At the PBE level, As1 Be1 K4 P1 (space group #160) shows a G_VRH of 7.93 GPa, an E_VRH of 20.62 GPa, an elastic stiffness coefficient c11 of 31.18 GPa, an elastic stiffness coefficient c12 of 10.67 GPa and an elastic stiffness coefficient c13 of 6.85 GPa.
According to PET-MAD-S 1.6+D3(BJ) (machine-learned potential), Bi4 Sb2 Te9 (space group #12) has a G_VRH of 15.52 GPa and an E_VRH of 39.32 GPa.
According to PET-OMAD-S (machine-learned potential), Ag1 Se1 Te2 (space group #139) has a G_VRH of 21.51 GPa, an E_VRH of 57.88 GPa, a highest Gamma-point phonon wavenumber of the calculated cell of 146.7 cm⁻¹, an isotropic Poisson ratio (VRH) of 0.345, a longitudinal acoustic velocity (polycrystalline average) of 3.523 km/s and a transverse elastic wave velocity in the polycrystal of 1.712 km/s.
According to PET-OMAD-S (machine-learned potential), Al8 As3 Bi2 Sb3 (space group #42) has a G_VRH of 27.98 GPa, an E_VRH of 71.44 GPa, a highest Gamma-point phonon wavenumber of the calculated cell of 344.4 cm⁻¹, a formation energy referenced to the P-4m2 phases of Al4Sb3Bi and Al4As3Bi of 13.96 meV atom⁻¹, an isotropic Poisson ratio (VRH) of 0.277 and a longitudinal acoustic velocity (polycrystalline average) of 4.410 km/s.
At the MACE-MPA-0 (machine-learned potential) level, HfTi2Nb3C5N (space group Cm) shows a G_VRH of 177.1 GPa, an E_VRH of 441.3 GPa and a highest Gamma-point phonon wavenumber of the calculated cell of 710.2 cm⁻¹.
According to PET-OMat-S (machine-learned potential), Ge4 Hf1 Si4 Ti1 Zr2 (space group #5) has a G_VRH of 81.93 GPa, an E_VRH of 199.5 GPa, a highest Gamma-point phonon wavenumber of the calculated cell of 338.1 cm⁻¹, a formation energy referenced to the C2 phases of ZrTiGe2Si2 and ZrHfGe2Si2 of 0.254 meV atom⁻¹, an isotropic Poisson ratio (VRH) of 0.218 and a longitudinal acoustic velocity (polycrystalline average) of 5.845 km/s.
At the MACE-MPA-0 (machine-learned potential) level, Hf1 Si4 Ti1 (space group #22) shows a G_VRH of 94.67 GPa and an E_VRH of 235.6 GPa.
According to MACE-MPA-0+D3(BJ) (machine-learned potential), cubic SrSnO3 (space group #221) has a G_VRH of 89.07 GPa, an E_VRH of 222.5 GPa, an elastic stiffness coefficient c11 of 292.8 GPa, an elastic stiffness coefficient c12 of 75.20 GPa, an elastic stiffness coefficient c44 of 77.89 GPa and an isotropic Poisson ratio (VRH) of 0.249.
At the PET-OMat-S (machine-learned potential) level, Ba2SeS (space group P4/mmm) shows a G_VRH of 22.26 GPa, an E_VRH of 55.67 GPa, a formation energy referenced to the Fm-3m phases of BaS and BaSe of 12.21 meV atom⁻¹, an isotropic Poisson ratio (VRH) of 0.250, a longitudinal acoustic velocity (polycrystalline average) of 3.852 km/s and a transverse elastic wave velocity in the polycrystal of 2.224 km/s.
According to PBE, C2 Li1 Mg1 Na1 O6 (space group #146) has a G_VRH of 30.08 GPa, an E_VRH of 75.07 GPa, a highest Gamma-point phonon wavenumber of the calculated cell of 1414 cm⁻¹, an isotropic Poisson ratio (VRH) of 0.248, a longitudinal acoustic velocity (polycrystalline average) of 6.028 km/s and a transverse elastic wave velocity in the polycrystal of 3.491 km/s.
At the MACE-MPA-0 (machine-learned potential) level, Co1 Ni1 W2 (space group #47) shows a G_VRH of 104.8 GPa, an E_VRH of 281.0 GPa, an isotropic Poisson ratio (VRH) of 0.341, a longitudinal acoustic velocity (polycrystalline average) of 5.343 km/s, a transverse elastic wave velocity in the polycrystal of 2.624 km/s and an elastic-constant Debye temperature T_D of 370.8 K.
At the PET-MAD-S 1.6+D3(BJ) (machine-learned potential) level, Cl4 N4 Sn1 Ti1 Zr2 (space group #42) shows a G_VRH of 27.25 GPa, an E_VRH of 68.45 GPa, a highest Gamma-point phonon wavenumber of the calculated cell of 796.6 cm⁻¹, a formation energy referenced to the Pmm2 phases of ZrTiN2Cl2 and ZrSnN2Cl2 of -12.05 meV atom⁻¹ and an isotropic Poisson ratio (VRH) of 0.256.
According to MACE-MPA-0 (machine-learned potential), C2 Ge1 Si3 (space group #119) has a G_VRH of 65.56 GPa, an E_VRH of 170.8 GPa, an elastic stiffness coefficient c11 of 243.7 GPa, an elastic stiffness coefficient c12 of 69.63 GPa, an elastic stiffness coefficient c13 of 111.0 GPa and an elastic stiffness coefficient c33 of 226.0 GPa.
At the SevenNet-l3i5 (machine-learned potential) level, B4 Mn4 Ti1 V3 (space group #38) shows a G_VRH of 120.1 GPa, an E_VRH of 312.4 GPa, a highest Gamma-point phonon wavenumber of the calculated cell of 724.7 cm⁻¹, an isotropic Poisson ratio (VRH) of 0.300, a longitudinal acoustic velocity (polycrystalline average) of 7.985 km/s and a transverse elastic wave velocity in the polycrystal of 4.266 km/s.
According to PET-OMat-S (machine-learned potential), cubic GaN has a G_VRH of 106.0 GPa, an E_VRH of 262.0 GPa, an elastic stiffness coefficient c11 of 252.9 GPa, an elastic stiffness coefficient c12 of 121.8 GPa, an elastic stiffness coefficient c44 of 146.2 GPa and an isotropic Poisson ratio (VRH) of 0.236. Measurements on it find a C11 of 285 GPa (4.7 K, picosecond acoustics). Measurements on GaN (F-43m) find a Young's modulus of 293 GPa (film, Berkovich nanoindentation), a C12 of 149 GPa (film, 515 nm, 295 K, surface Brillouin scattering) and a C44 of 157.7 GPa (film, 515 nm, 295 K, surface Brillouin scattering). Measurements on GaN (P63mc) find a shear modulus of 123 GPa (isotropic average of measured elastic constants). Measurements on GaN (wurtzite, P63mc) find a Poisson's ratio of 0.23.
According to PBE, Al1 In1 N3 Sc1 (space group #156) has a G_VRH of 115.3 GPa, an E_VRH of 289.5 GPa, an elastic stiffness coefficient c11 of 377.8 GPa, an elastic stiffness coefficient c12 of 127.2 GPa and an elastic stiffness coefficient c13 of 86.84 GPa.
At the PBEsol level, Sn2S3Te (space group R-3m) shows a G_VRH of 19.67 GPa, an E_VRH of 50.21 GPa, an elastic stiffness coefficient c11 of 59.15 GPa, an elastic stiffness coefficient c12 of 24.26 GPa, an elastic stiffness coefficient c13 of 23.15 GPa and an elastic stiffness coefficient c33 of 80.52 GPa.
According to PBEsol, As2 Ba2 Sn1 (space group #36) has a G_VRH of 18.81 GPa, an E_VRH of 48.09 GPa, a highest Gamma-point phonon wavenumber of the calculated cell of 194.4 cm⁻¹, an isotropic Poisson ratio (VRH) of 0.279, a longitudinal acoustic velocity (polycrystalline average) of 3.286 km/s and a transverse elastic wave velocity in the polycrystal of 1.821 km/s.
According to PBE+D3, Al1 Ga2 In1 O6 (space group #146) has a G_VRH of 90.61 GPa, an E_VRH of 234.3 GPa, a highest Gamma-point phonon wavenumber of the calculated cell of 663.3 cm⁻¹, an isotropic Poisson ratio (VRH) of 0.293, a longitudinal acoustic velocity (polycrystalline average) of 7.159 km/s and a transverse elastic wave velocity in the polycrystal of 3.875 km/s.
At the PBEsol level, AlIn2Ga3Sb6 (space group P31m) (remark: doubtful: the k-mesh, or the interpolation on it, may be too coarse) shows a G_VRH of 22.75 GPa, an E_VRH of 58.97 GPa, an isotropic Poisson ratio (VRH) of 0.296, a Vickers hardness (empirical model) of 3.436 GPa, a longitudinal acoustic velocity (polycrystalline average) of 3.808 km/s and a transverse elastic wave velocity in the polycrystal of 2.050 km/s.
At the MACE-MPA-0 (machine-learned potential) level, Sn3SiO8 (space group P2) shows a G_VRH of 94.38 GPa, an E_VRH of 244.8 GPa, a highest Gamma-point phonon wavenumber of the calculated cell of 735.4 cm⁻¹, a formation energy referenced to the Pbcn phases of SnO2 and SiO2 of 55.50 meV atom⁻¹, an isotropic Poisson ratio (VRH) of 0.297 and a longitudinal acoustic velocity (polycrystalline average) of 7.161 km/s.
At the MACE-MPA-0 (machine-learned potential) level, La1 O8 Si2 Ta1 (space group #119) shows a G_VRH of 68.92 GPa, an E_VRH of 183.2 GPa, an elastic stiffness coefficient c11 of 314.2 GPa, an elastic stiffness coefficient c12 of 57.00 GPa, an elastic stiffness coefficient c13 of 123.6 GPa and an elastic stiffness coefficient c33 of 414.5 GPa.
At the PBE level, LiAlS2 (space group R3m) shows a G_VRH of 19.06 GPa, an E_VRH of 49.23 GPa, an elastic stiffness coefficient c11 of 88.72 GPa, an elastic stiffness coefficient c12 of 35.52 GPa and an elastic stiffness coefficient c13 of 17.66 GPa.
According to EAM (force field), Au5 Fe3 (space group #10) has a G_VRH of 43.97 GPa, an E_VRH of 121.1 GPa and a highest Gamma-point phonon wavenumber of the calculated cell of 193.5 cm⁻¹.